Tl3Sb4O12 [R-3] by r2SCAN -> cell volume per atom 16.3 A^3/atom
Li4Ag2In [P2/m] by r2SCAN+rVV10 -> cell volume per atom 16.6 A^3/atom
SrFeH8 [I-4m2] by r2SCAN -> cell volume per atom 8.1 A^3/atom
La3AcO4Cl4 [Pmm2] by HSE06 -> cell volume per atom 20.1 A^3/atom
Gd2CuZn [Fm-3m] by PBE -> cell volume per atom 22.7 A^3/atom
MgP2 [Pna2_1] by r2SCAN -> cell volume per atom 23.1 A^3/atom
Na2AgHg [F-43m] by r2SCAN -> cell volume per atom 22.0 A^3/atom
tetragonal Nb5Ge3 by r2SCAN -> cell volume per atom 16.7 A^3/atom
CaBe4O5 [C2] by r2SCANh -> cell volume per atom 9.1 A^3/atom
Ba3Al4O9 [C2] by r2SCAN -> cell volume per atom 16.4 A^3/atom
CaNi3 [R-3m] by PBE -> cell volume per atom 14.6 A^3/atom
La2Hg3Zn [P6/mmm] by r2SCAN -> cell volume per atom 25.8 A^3/atom
TlBi3O4I2 [Amm2] by r2SCAN+rVV10 -> cell volume per atom 22.6 A^3/atom
YFe4Ni8 [I4/mmm] by r2SCAN -> cell volume per atom 12.2 A^3/atom
Li2Pd(CO3)2 [P-1], spin polarisation off by r2SCAN -> cell volume per atom 11.2 A^3/atom
Sr2InRuO6 [P2_1/c] by PBE -> cell volume per atom 13.4 A^3/atom
Li2CoO3 [C2/m] by r2SCAN+U -> cell volume per atom 8.5 A^3/atom
NaBa7N2 [P-6m2] by r2SCAN+rVV10 -> cell volume per atom 45.4 A^3/atom
NaTcO(PO4) [C2/c] by HSE06 -> cell volume per atom 11.6 A^3/atom
Li2CoSi3 [P-6m2] by r2SCAN -> cell volume per atom 13.6 A^3/atom
NaCrTiO4 [P2/m] by LDA -> cell volume per atom 11.1 A^3/atom
LiHB2O4 [P1] by r2SCANh -> cell volume per atom 9.0 A^3/atom
Be2(SO4)F2 [I-42d] by PBE -> cell volume per atom 12.7 A^3/atom
Ag2SO4 [Fddd] by r2SCAN+rVV10 -> cell volume per atom 13.0 A^3/atom; vs experimental value: volume 13.40 Å³/atom (diffraction)